Computed values

## Fe3Al (Fm-3m)
DFT-LDA results
elastic stiffness c33: 323 GPa
elastic stiffness c44: 174 GPa
elastic stiffness c66: 174 GPa
measured: C44 = 138 GPa (sound velocities)

## cubic Li₂ZnGe (No. 216)
r2SCAN meta-GGA results
unit-cell parameter a: 6.100 Å
measured: a = 6.14 Å

## scheelite-type HfGeO₄
r2SCAN+D3 results
elastic stiffness c33: 352 GPa
elastic stiffness c44: 86.5 GPa
elastic stiffness c66: 114 GPa

## chalcopyrite ZnSnP2 (I-42d)
LAK results
B0: 70 GPa
measured: bulk modulus = 69.4 GPa (chalcopyrite, 298 K)